DFT (PBE) predicts that Li3AuCl4 in #139 has a formation enthalpy of -1.32 eV per atom.
DFT (PBEsol) gives zinc-blende RuN (remark: without LO-TO splitting) a highest optical phonon frequency at Γ of 568 cm-1.
DFT (PBE) gives AgCuS in Pnma (+1.5% uniaxial strain along [010]) a V/N of 18.7 Å3/atom. Experimentally, unstrained AgCuS (Pmc21) has a volume of 17.58 Å³/atom (13 K, diffraction).
DFT (PBE) gives ThCr2Si2-type LaPd2As2 a mean density of states in a window of roughly ±0.2 eV centred on EF of 0.338 states/eV per atom, an isotropically averaged Drude plasma energy of 4.046 eV, an in-plane Drude plasma frequency of 3.675 eV, a c-axis Drude plasma frequency of 4.701 eV, a ⟨ρλ⟩ (orientational average) of 18.36 10⁻¹⁶ Ω m² and a basal-plane ρλ of 22.46 10⁻¹⁶ Ω m².
DFT (PBEsol) predicts that BiGaS3 in R3c has a calculated density of 5.697 g/cm^3, a mean distance to the closest neighbouring atom of 2.448 Å, a length of lattice vector a of 6.691 Å, a lattice parameter c of 16.91 Å and an average Ga-site bond length (6 nearest neighbors) of 2.495 Å.
DFT (PBEsol) predicts that SrHfSb2Te2 in #99 (remark: without LO-TO splitting) has a highest optical phonon frequency at Γ of 154 cm-1.
DFT (PBEsol) gives a 2D slab of PtSe2 an electron affinity of 4.35 eV.
DFT-LDA predicts that CuNbO3 in #167 (-1.2% [1-100] uniaxial strain) has a mean transverse strain ε_trans of 0.544 %.